DFT results

As measured, Nb3Br8 (R-3m) has a highest zone-centre phonon of 310 cm⁻¹ (300 K, polarized Raman scattering). With revTPSS, we obtain for triniobium octabromide (R-3m, rhombohedral) (remark: it relaxed far from the starting structure; without LO-TO splitting) a highest-frequency Γ mode without LO–TO splitting of 306 1/cm.
As measured, Ta4AlC3 (P63/mmc) has a bulk modulus of 261 GPa (high-pressure X-ray diffraction). With OFR2, we obtain for Ta4AlC3 (P6_3/mmc, hexagonal) a bulk modulus B of 247 GPa.
As measured, Mo (Im-3m) has a longitudinal speed of sound of 6.3 km/s, a transverse speed of sound of 3.35 km/s (298 K) and a Debye temperature of 380 K (bcc, mean value). Calculations on molybdenum with DFT (PBE) yield a vL of 6.45 km s⁻¹, a vT of 3.43 km s⁻¹ and a θD of 454 K.
With optB86b-vdW, we obtain for Zn2MoO4(TeO3) (P2_1, monoclinic) a cell parameter a of 5.179 Å, a unit-cell parameter b of 8.413 Å, a c lattice constant of 7.257 Å and an angle β between lattice vectors a and c of 99.35 deg.
As measured, NaOsO3 (Pnma) has a = 5.338, b = 5.383, c = 7.582 Å (orthorhombic perovskite, single crystal, Pbnm setting, single-crystal XRD, on the paper's own axes). Calculations on orthorhombic perovskite NaOsO3 with vdW-DF2 yield a cell parameter a of 5.503 Å, a unit-cell parameter b of 7.737 Å and a c lattice constant of 5.429 Å.
Measurements on Be (P63/mmc) find a bulk modulus of 114 GPa (isotropic). With RPA, we obtain for beryllium (P6_3/mmc, hexagonal) (at the r²SCAN equilibrium geometry) a bulk modulus B of 123 GPa.
With PBE0, we obtain for CsInCl3 (I4/m, tetragonal) a V/N of 33.3 Å³ per atom.
When MgF2 (P42/mnm) is measured, the static permittivity is 5.5. Calculations on rutile magnesium fluoride with DFT (PBEsol) yield a static k value of 5.4.
In experiments on CsYCdSe3 (Cmcm), the volume is 30.91 Å³/atom (153 K, diffraction). With r2SCAN+D4, we obtain for CsYCdSe3 (Cmcm) a V/N of 31.5 Å³ per atom.
Measurements on AlTi4N3 (P63/mmc) find a highest zone-centre phonon of 596 cm⁻¹ (highest Raman-active mode, E1g, Raman spectroscopy). Calculations on AlTi4N3 (P6_3/mmc, hexagonal) with DFT-LDA (remark: without LO-TO splitting) yield a highest-frequency Γ mode without LO–TO splitting of 639 1/cm.
With r2SCANh, we obtain for lanthanum zirconate (Fd-3m, cubic) an elastic stiffness c33 of 289 GPa, an elastic stiffness c44 of 96.0 GPa and an elastic stiffness c66 of 96.0 GPa.
Experiment gives Th3N4 (R-3m) a volume of 16.94 Å³/atom (diffraction). With DFT (PBE), we obtain for Th3N4 (R-3m) a V/N of 17.1 Å³ per atom.
When BeAlSiO4(OH) (P21/c) is measured, the volume is 8.67 Å³/atom (diffraction). With PBE0, we obtain for euclase (BeAlSiO4(OH)) a V/N of 8.7 Å³ per atom.
In the lab, NdPO4 (P21/c) shows a formation enthalpy of -1965 kJ/mol, or -3.394 eV/atom (monazite, powder, 298.15 K, high temperature drop solution calorimetry). With vdW-DF-cx, we obtain for monazite neodymium phosphate an E_f of -3.10 eV atom⁻¹.
Experimentally, NbO2 (I41/a) has an electronic permittivity of 7.2 (low-temperature phase (distorted rutile), in the basal plane, 298 K, IR reflectance oscillator fit). With DFT (PBE), we obtain for alpha-NbO2 (I41/a) a high-frequency dielectric constant of 12.8.
In experiments on Cu2ZnGeSe4 (I-4), a = 5.61 Å (X-ray diffraction). With AM05, we obtain for Cu2ZnGeSe4 (I-4) a cell parameter a of 5.579 Å and a c lattice constant of 11.081 Å.
With r2SCAN-L, we obtain for iridium(III) sulfide (Pbcn, orthorhombic) a cell parameter a of 8.546 Å, a unit-cell parameter b of 6.062 Å and a c lattice constant of 6.204 Å.
Calculations on CdSb (Pbca) with optB86b-vdW yield a shear modulus of a randomly oriented polycrystal of 17.9 GPa, a tensile modulus (isotropic) of 47.4 GPa, an isotropic Poisson's ratio of 0.320, an elastic stiffness c11 of 62.7 GPa, an elastic stiffness c12 of 33.9 GPa and an elastic stiffness c13 of 28.8 GPa.
In experiments on BiNbO4 (Pnna), a = 5.683, b = 11.717, c = 4.985 Å (diffraction, on the paper's own axes). Calculations on BiNbO4 (Pnna) with DFT (PBE) yield a cell parameter a of 5.806 Å, a unit-cell parameter b of 11.807 Å and a c lattice constant of 5.076 Å.
As measured, In0.5Al0.5P (alloy, F-43m) has a smallest direct gap of 2.61 eV (film, 6e+17 carriers per cm³, p-type cladding layer in laser structure, photoreflectance). Calculations on ordered In0.5Al0.5P (I-42d, tetragonal) with PBE0 yield a calculated minimum direct energy gap of 3.01 eV.
When CaAl2 (Fd-3m) is measured, the volume is 21.49 Å³/atom (diffraction). Calculations on C15 CaAl2 (Fd-3m) with r2SCANh yield a V/N of 21.3 Å³ per atom.
Calculations on lithium nickel phosphate (Pnma, orthorhombic) with DFT (PBEsol) (remark: the highest of several in any direction) yield a wavenumber of the LO mode at the zone centre of 1121 1/cm.
With r2SCANh, we obtain for kotoite-type nickel orthoborate an E_f of -2.01 eV atom⁻¹.
Experimentally, K2CuGa3Se6 (C2/c) has a volume of 26.18 Å³/atom (293 K, diffraction). Calculations on K2CuGa3Se6 (C2/c) with HSEsol yield a V/N of 25.7 Å³ per atom.
With OFR2, we obtain for olivine-type Mg2GeSe4 an E_f of -0.89 eV atom⁻¹.
With r2SCAN0, we obtain for pyrite-type nickel diselenide (Pa-3, cubic) a spin moment of nickel of 1.59 μB.
Calculations on Ir3Ge7-type molybdenum antimonide with SCAN yield a V/N of 21.8 Å³ per atom.
When SrCO3 (Pnma) is measured, the bulk modulus is 62 GPa (powder, high-pressure X-ray diffraction). With r2SCANh, Reuss's bound, as under hydrostatic pressure, we obtain for aragonite-type strontium carbonate a bulk modulus B of 63 GPa.
Calculations on LaAu2Ge2 (I4/mmm, tetragonal) with PBE0 yield a V/N of 20.9 Å³ per atom.
When CeB6 (Pm-3m) is measured, the Debye temperature is 747 K. Calculations on cerium hexaboride (Pm-3m, cubic) with DFT (PBE) yield a vL of 8.19 km s⁻¹, a vT of 4.94 km s⁻¹ and a θD of 727 K.
With B3LYP, we obtain for cyanospinel potassium tetracyanocadmate a calculated minimum direct energy gap of 8.15 eV.
Experiment gives Na2WO4 (Fd-3m) a = 9.13 Å (298 K, time-of-flight neutron powder diffraction). With BEEF-vdW, we obtain for cubic sodium tungstate a cell parameter a of 9.271 Å.